Si5C3 in P-43m was studied in DFT (PBEsol) (remark: without LO-TO splitting), where its top zone-centre optical mode equals 666 cm-1.

W2GeSi in P-6m2 was studied in DFT (r2SCAN) (remark: without LO-TO splitting), where its top zone-centre optical mode equals 431 cm-1.

cubic indium(III) phosphide in F-43m (uniaxially strained by +1% along [111]) was studied in PET-MAD-S 1.6+D3(BJ) (machine-learned potential) (remark: without LO-TO splitting), where its top zone-centre optical mode equals 296 cm-1. In the lab, unstrained InP (zinc blende (B3), F-43m) shows a highest zone-centre phonon of 306.9 cm⁻¹ (confocal micro-Raman).

Within MACE-MPA-0 (machine-learned potential), Mg2CdSnO4 in P4mm (remark: without LO-TO splitting) is found to have a top zone-centre optical mode of 598 cm-1.

Within PET-MAD-S 1.6 (machine-learned potential), a 2D slab of HfZrSe4 (both in-plane lattice constants changed by +3%) (remark: without LO-TO splitting) is found to have a top zone-centre optical mode of 227 cm-1.

Within DFT (PBE), Sc3InN4 in Pm-3m ((001)-plane biaxial strain: -1.6%) (remark: without LO-TO splitting) is found to have a top zone-centre optical mode of 551 cm-1.

Si3GeSn2 in I-4m2 (at 2 GPa) was studied in DFT (PBEsol) (remark: without LO-TO splitting), where its top zone-centre optical mode equals 377 cm-1.

CdHgSe2 in P-4m2 ((001)-plane biaxial strain: +0.5%) was studied in SevenNet-l3i5+D3(BJ) (machine-learned potential) (remark: without LO-TO splitting), where its top zone-centre optical mode equals 182 cm-1.